compound; symmetry; experimental value; functional; result
monoclinic Ca2Pt3Ge2; C2/m, #12; -; r²SCAN; "unscreened plasma energy of free electrons 3.69 eV; least unscreened plasma energy over polarisations 2.11 eV; lowest plasmon 14.15 eV; plasmonic quality −ε1/ε2 at 633 nm 0.32; sunlight absorbed by an opaque piece 44 %; daylight through a 10 nm film 39 %"
tetragonal V6MnFe; P4/mmm, #123; -; r²SCAN; "mean Bader charge (V) 0.37 e; mean Bader charge (Mn) -1.00 e; mean Bader charge (Fe) -1.23 e"
orthorhombic LiTiON; Pmmn, #59; -; r²SCAN; formation energy -2.2 eV/atom
Tl3Ce3US8; R-3m; -; r²SCAN+rVV10; "electrons per atom (filled shells, U 6d) 2.3; electrons per atom (filled shells, U 5f) 2.8; band centre from the valence band top (filled shells, U 5f) -1.26 eV; electrons per atom (filled shells, S 3p) 4.6; band centre from the valence band top (filled shells, S 3p) -3.16 eV"
orthorhombic YAuS2; Pnma, #62; -; r²SCAN + spin-orbit coupling; r2SCAN gap with the coupling 2.32 eV
monoclinic RuRhSi2; Cm, #8; -; r²SCAN; "states at the Fermi level per eV per atom of its element (Ru 4d) 0.40; states at the Fermi level per eV per atom of its element (Rh 4d) 0.40; states at the Fermi level per eV per atom of its element (Si 3p) 0.12"
tetragonal Sr4SnRuO8; P4/mmm, #123; -; r²SCAN; calculated band gap 0.0 eV
X1-yttrium orthosilicate; -; Y2SiO5 (C2/c): bulk modulus = 108 GPa (polycrystal, impulse excitation); r²SCAN; "gap slope with pressure 20.3 meV/GPa; calculated gap slope with log volume -3.05 eV; calculated least direct gap slope with log volume -3.32 eV; hydrostatic bulk modulus 150 GPa"